| Compound | Symmetry | System | Method | Remark | Result | expt. |
|---|---|---|---|---|---|---|
| LaAg2Si2(100) surface | I4/mmm | thickness t = 6.4 Å | HSEsol | doubtful | near-Fermi-level density of states (DOS, window half-width ≈ 0.2 eV) 0.335 states/eV per atom | - |
| Sr3MgIn2 | P4/mmm | (110) surface, 5.7 Å film | HSE06 | - | near-Fermi-level density of states (DOS, window half-width ≈ 0.2 eV) 0.798 states/eV per atom | - |
| Ag2In(100) surface | Pnma | thickness t = 11.9 Å | HSE06 | doubtful | near-Fermi-level density of states (DOS, window half-width ≈ 0.2 eV) 0.314 states/eV per atom | - |
| CaZnAl | Imm2 | - | r2SCAN+D4 | - | near-Fermi-level density of states (DOS, window half-width ≈ 0.2 eV) 0.380 states/eV per atom | - |
| CaCu2Al(10-10) surface | R-3m | thickness t = 12.1 Å | PBEsol | - | near-Fermi-level density of states (DOS, window half-width ≈ 0.2 eV) 0.506 states/eV per atom | - |
| L12 Pt3In(111) surface | - | thickness t = 6.9 Å | r2SCAN | - | near-Fermi-level density of states (DOS, window half-width ≈ 0.2 eV) 0.829 states/eV per atom | - |
| LaIrAl2(11-20) surface | R3m | thickness t = 4.4 Å | HSE06 | - | near-Fermi-level density of states (DOS, window half-width ≈ 0.2 eV) 0.616 states/eV per atom | - |
| Sc6Se2S3(010) surface | C2/m | thickness t = 16.4 Å | PBEsol | - | near-Fermi-level density of states (DOS, window half-width ≈ 0.2 eV) 0.581 states/eV per atom | - |
| AuGa2 | - | (111) film, about 10 Å thick | PBEsol | - | near-Fermi-level density of states (DOS, window half-width ≈ 0.2 eV) 0.423 states/eV per atom | - |
| orthorhombic Cu2GeSe3(010) surface | Imm2 | thickness t = 11.7 Å | LDA | - | near-Fermi-level density of states (DOS, window half-width ≈ 0.2 eV) 0.132 states/eV per atom | - |
| Mg3Ag2Ga4Al2(0001) surface | P-3m1 | thickness t = 12.2 Å | vdW-DF-cx | - | near-Fermi-level density of states (DOS, window half-width ≈ 0.2 eV) 0.322 states/eV per atom | - |
| ZrCrAlC(11-20) surface | P-6m2 | thickness t = 6.1 Å | HSE06 | - | near-Fermi-level density of states (DOS, window half-width ≈ 0.2 eV) 0.289 states/eV per atom; spin polarization near the Fermi level -9.65 %; largest atomic spin magnetic moment 2.499 μB | - |
| TiMoAl2 | Imm2 | - | vdW-DF3-opt2 | - | near-Fermi-level density of states (DOS, window half-width ≈ 0.2 eV) 0.721 states/eV per atom; average electron speed at the Fermi level 2.604 10⁵ m/s | - |
| Au2AgCuIn(11-20) surface | R3m | thickness t = 4.5 Å | PBEsol | - | near-Fermi-level density of states (DOS, window half-width ≈ 0.2 eV) 0.351 states/eV per atom | - |
| Ti5CN4 | I4/mmm | - | PBEsol | - | near-Fermi-level density of states (DOS, window half-width ≈ 0.2 eV) 0.371 states/eV per atom; GH 207.7 GPa; Hill-averaged Young's modulus 504.7 GPa; elastic stiffness c11 557.7 GPa; elastic stiffness c12 198.7 GPa; elastic stiffness c13 128.5 GPa | Ti5CN4 (alloy, Fm-3m): Young's modulus 451 GPa (298 K, sound velocity) |
| NiSnSb | R-3m | - | HSE06 | - | near-Fermi-level density of states (DOS, window half-width ≈ 0.2 eV) 0.405 states/eV per atom | - |